Calculated properties

crystal  space group  case  theory  remark  result  experimental value
Bi2SrBa3O9  No. 164  -  DFT-PBEsol  -  density 7.119 g/cm³; mean distance to the nearest neighbour 2.275 Å; lattice constant a 6.109 Å; lattice constant c 7.662 Å; mean distance from the Bi site to its 6 nearest neighbours 2.105 Å  -
CuSn2SbBr8  P4mm  on the lattice of CuSn2SbCl8  DFT-PBE  doubtful: the gap is so narrow that the bands may be crossed or inverted  calculated band gap 0.03 eV  -
Sn3CuAu2  No. 8  -1% biaxial strain in the (010) plane  DFT (r2SCAN)  -  energy relative to the unstrained cell 1.568 meV/atom; mean in-plane stress, positive in tension -1.223 GPa  -
MnPbO4  Cmmm  -  PBE+U  -  net moment 0.50 μB/atom  -
SiGeAs2O  No. 4  -  SevenNet-l3i5 (machine-learned potential)  doubtful: it relaxed to a cell whose proportions differ from the given one's by over 8%  volume 21.1 Å³/atom  -
CsSnClI2  Pmmm  -1.5% uniaxial strain along [010], other dimensions held  PBE+D3(BJ)  -  mean electron mass 0.84 m_e  -
copper gallium oxide (CuGaO2)  No. 36  at 5 GPa  PET-OMat-S (machine-learned potential)  -  volume 11.5 Å³/atom  CuGaO2 (R-3m) at ambient pressure: volume = 11.32 Å³/atom (diffraction)
Cd2SnSe2Te  No. 156  at 3 GPa  PW91  -  density of states within about 0.2 eV of the Fermi level 0.147 states/eV per atom  -
AgTiS2  R3m  -  DFT-PBE  -  volume 17.8 Å³/atom  -
WNb3  P4/mmm  -  DFT-PBEsol  -  lattice constant a 4.575 Å; lattice constant c 3.237 Å; density 11.34 g/cm³; mean distance to the nearest neighbour 2.802 Å; shortest distance from W to its first shell of neighbours 2.802 Å; longest distance from W to its first shell of neighbours 2.802 Å  -
ordered Sn0.5Si0.5O2  No. 3  +2.4% biaxial strain in the (100) plane  DFT-PBEsol  -  calculated band gap 2.14 eV  -
cubic dititanium carbide  -  +3% biaxial strain in the (001) plane, other dimensions held  DFT (r2SCAN)  -  density of states within about 0.4 eV of the Fermi level 0.507 states/eV per atom; energy relative to the unstrained cell 22.23 meV/atom; mean in-plane stress, positive in tension 8.523 GPa  -
ordered NiGe0.125Si0.875  No. 6  +4.5% uniaxial strain along [100]  DFT-PBEsol  -  density of states within about 0.4 eV of the Fermi level 0.302 states/eV per atom; uniaxial stress, positive in tension 4.109 GPa  -
Ge3As5  No. 160  at 1 GPa  PBE+D3  -  density of states within about 0.2 eV of the Fermi level 0.335 states/eV per atom  -
Al6CuIr  No. 187  at 6 GPa  DFT (r2SCAN)  -  density of states within about 0.2 eV of the Fermi level 0.290 states/eV per atom  -
CoNi2Cu2  R-3m  -  EAM (force field)  -  lowest optical phonon at the zone centre (negative if imaginary) 75.49 cm⁻¹  -
ScSb2FeO6  No. 160  -  MACE-MPA-0 (machine-learned potential)  without LO-TO splitting  top optical phonon 664 cm-1  -
calcium magnesium silicide (CaMgSi)  No. 129  on the lattice of BaMgSi  DFT-PBEsol  -  mean distance to the nearest neighbour 3.045 Å; mean distance from the Ca site to its 9 nearest neighbours 3.424 Å  -
PtNbS4  No. 10  at 6 GPa  DFT-PBEsol  -  lattice constant a 5.125 Å; lattice constant b 3.429 Å; lattice constant c 5.778 Å; density 6.809 g/cm³; mean distance to the nearest neighbour 2.402 Å; mean distance from the Nb site to its 6 nearest neighbours 2.444 Å  -
Sn2Ag3Pd3  No. 25  +1% biaxial strain in the (001) plane  DFT-PBE  -  longest distance from Sn to its first shell of neighbours 3.017 Å; strain normal to the (001) plane -1.321 %  -
Ga2InAs3  No. 21  -  rSCAN  doubtful: it includes the strain energy of another functional's geometry  energy of formation -0.42 eV/atom  -
TiKPCl  No. 160  -  MACE-MPA-0 (machine-learned potential)  without LO-TO splitting  top optical phonon 296 cm-1  -
rhombohedral bismuth ferrite  -  -  SevenNet-l3i5 (machine-learned potential)  -  volume 12.9 Å³/atom  volume = 12.48 Å³/atom (diffraction)
tin dioxide (SnO2)  No. 154  -  MACE-MPA-0 (machine-learned potential)  -  shear modulus (Hill average) 4.37 GPa; Young's modulus (Hill average) 10.28 GPa; elastic constant C11 15.67 GPa; elastic constant C12 4.91 GPa; elastic constant C13 -1.58 GPa; elastic constant C33 13.98 GPa  SnO2 (P42/mnm): shear modulus = 98 GPa (polycrystal, 293 K), Young's modulus = 233 GPa
Pb3Se2Te  P-3m1  +0.75% biaxial strain in the (0001) plane  PW91  -  volume 31.9 Å³/atom  -
MoGeSi  P21/m  +2% uniaxial strain along [100]  DFT-PBEsol  -  calculated band gap 0.00 eV  -
BiSbTe3  -  sheet, +0.8% biaxial strain in its plane  HSEsol  doubtful  ionization energy 5.57 eV  -
NiMo6S8  No. 148  at 12 GPa  DFT-PBEsol  -  lattice constant a 8.825 Å; lattice constant c 10.23 Å; density 6.431 g/cm³; mean distance to the nearest neighbour 2.314 Å; shortest distance from S to its first shell of neighbours 2.132 Å; longest distance from S to its first shell of neighbours 2.480 Å  -
Al3Sc4N7  No. 71  +2.4% biaxial strain in the (001) plane  DFT-PBEsol  -  hole mass (harmonic mean over directions) 0.520 m_e; energy relative to the unstrained cell 17.71 meV/atom; mean in-plane stress, positive in tension 11.59 GPa  -
SnCaF4  No. 129  on the lattice of CaGeF4  HSE06@PBE  -  calculated smallest direct gap 4.321 eV  -
epsilon-Ti2N  P42/mnm  -  r2SCAN+rVV10  -  density of states within about 0.2 eV of the Fermi level 0.442 states/eV per atom  -
ordered W0.75Mo0.25S1.75Se0.25  No. 156  -  GFN1-xTB (tight binding)  -  volume 17.3 Å³/atom  -